According to DFT (PBEsol), AlSe (aluminum selenide) (Pnnm, orthorhombic) has a volume of 26.1 Å³/atom.
At the DFT (PBEsol) level, LaScGa2 intermetallic (P4/mmm, tetragonal) (-1% axial strain in the [001] direction) shows a volume of 21.6 Å³/atom.
According to HISS, B20 MnSi (P213) (remark: doubtful) has a volume of 13.6 Å³/atom. In experiments on it, the volume is 11.82 Å³/atom (diffraction).
At the PET-MAD-S 1.6 (machine-learned potential) level, CuTaN2 (copper tantalum nitride) (I4_1/amd, tetragonal) shows a volume of 10.8 Å³/atom. Measurements on CuTaN2 (R-3m) find a volume of 12.38 Å³/atom (293 K, diffraction).
At the HSE12s level, Nb2Ni intermetallic (P6_3/mmc, hexagonal) shows a volume of 15.3 Å³/atom.
According to EAM (force field), Ti4Al3Ag (I4/mmm) has a volume of 17.6 Å³/atom.
At the PET-MAD-S 1.6 (machine-learned potential) level, Cu2HgGeTe3Se (Cm) shows a volume of 27.3 Å³/atom.
At the HSE06 hybrid DFT level, Zn2SnSiAsP3 (P1, triclinic) shows a volume of 21.5 Å³/atom.
According to PET-MAD-S 1.6 (machine-learned potential), In4As3P (Cm, monoclinic) has a volume of 27.7 Å³/atom.
According to DFT (PBEsol), CrMo2Si (Ama2) has a volume of 13.4 Å³/atom.
At the r2SCAN meta-GGA level, tetragonal ErSi2 (remark: doubtful: it relaxed to a cell whose proportions differ from the given one's by over 8%) shows a volume of 19.2 Å³/atom.
At the HSE06 hybrid DFT level, PtCu (Pm-3m) shows a volume of 13.5 Å³/atom.
According to SevenNet-l3i5 (machine-learned potential), FePt2Sb (I4/mmm) has a volume of 16.1 Å³/atom.
At the MACE-MPA-0+D3(BJ) (machine-learned potential) level, Rb2Li2ZnCdSe4 (C222) shows a volume of 25.1 Å³/atom.
At the DFT (PBEsol) level, GaAl2N3 (gallium aluminum nitride) (P3m1, trigonal) (biaxially strained by +1% in the (0001) plane) shows a volume of 11.0 Å³/atom.
According to DFT (PBEsol), PbSnSe2 (lead tin selenide) (P4/mmm, tetragonal) has a volume of 27.4 Å³/atom.